## Bi₄SnIn₆ (space group #187)
r2SCAN+rVV10 results
average Bader charge of In: 0.14 e
average Bader charge of Sn: -0.05 e
average Bader charge of Bi: -0.19 e

## TiTl₂Te₃O₁₂ (space group #5)
r²SCAN results
enthalpy of formation: -1.44 eV atom⁻¹

## Y3BS2 (space group Fddd)
r²SCAN results
principal EFG component Vzz at the B site: 0.06 ×10²¹ V/m²
η of the EFG at B: 0.71
B NQCC (absolute value): 0.057 MHz
highest B NQR frequency: 0.031 MHz

## UCuNaS₃ (space group #63)
r2SCAN shifted to the HSE06 gap results
calculated onset energy in excess of the band gap Eg: 0.22 eV
photon energy at which the direct absorption coefficient reaches 10 μm⁻¹: 2.55 eV
absorption coefficient at 589 nm from direct transitions: 0.00 per μm
photovoltaic efficiency limit of a 0.5 μm film from direct optical transitions: 12.8 %

## RhAc₂Br (space group #166)
r2SCAN+rVV10 results
product of resistivity and electron mean free path along the least favourable axis: 435 ×10⁻¹⁶ Ω m²

## Sn₄Cu₄Ce₃ (space group #71)
r²SCAN results
N(EF) including spin-orbit coupling: 0.39 per eV per atom

## OsCs₂BrCl₅ (space group #107), Os-189 Mossbauer data
r2SCAN+rVV10 results
isomer shift δ at the Os site referred to the iridium-189 source: 1.04 mm/s

## Au₂TlRbSe₂ (space group #38)
r2SCAN+rVV10 results
modulus of rigidity: 5.5 GPa
elastic modulus: 15.1 GPa
Poisson's ratio: 0.37
density: 7.84 g cm⁻³
bulk modulus: 18.7 GPa
AU: 14

## Pt₆Ca₂As (space group #12)
r²SCAN results
N(EF) including spin-orbit coupling: 0.49 per eV per atom

## GeTe (germanium(II) telluride) (space group #156)
r2SCAN+rVV10 results
atomic volume: 30.9 Å³/atom
measured: GeTe (Fm-3m): volume = 27.16 Å³/atom (diffraction)

## V₄SnO₁₂ (space group #5), Sn-119 Mossbauer data
r²SCAN results
isomer shift (IS) at the Sn site relative to CaSnO₃ or SnO₂: -0.03 mm/s
quadrupolar splitting for Sn: 0.55 mm/s
principal EFG component Vzz at the Sn site: -6.61 ×10²¹ V/m²
η of the EFG at Sn: 0.10

## ZnBeS2 (space group P-4m2)
HSE06 results
calculated min. direct gap: 4.19 eV
calculated E_gap with SO coupling: 4.08 eV

## Bi₃Zr₂Hf (space group #63)
r2SCAN+rVV10 results
stiffness matrix element C44: 41.6 GPa
stiffness matrix element C55: 75.0 GPa
stiffness matrix element C66: 74.2 GPa

## Fe₂ZnRbBr₈ (space group #12)
r2SCAN+U+rVV10 results
magnetization: 0.28 T
degree of spin polarisation at the Fermi energy: -100 %

## RbOsIrP2 (space group I-4m2)
r²SCAN results
N(EF) including spin-orbit coupling: 0.25 per eV per atom
cohesive energy including spin-orbit coupling: 4.97 eV atom⁻¹

## ZnAuRhSc (space group #119)
r²SCAN results
mean imaginary dielectric constant ε₂ due to interband transitions at wavelengths of 800 to 2500 nm: 24